1. SnCO4 in I-4, +1.2% biaxial strain in the (001) plane: GGA-PBE mean atomic volume 13.2 Å³/atom
2. C15 ZrV2 in Fd-3m: RPBE mean atomic volume 17.0 Å³/atom [experiment: volume 17.15 Å³/atom (diffraction)]
3. ordered CdSe0.5Te0.5 in R-3m: PET-OMAD-S (machine-learned potential) mean atomic volume 24.6 Å³/atom
4. Cd2ScAl3O8 in R-3m: GGA-PBEsol mean atomic volume 11.1 Å³/atom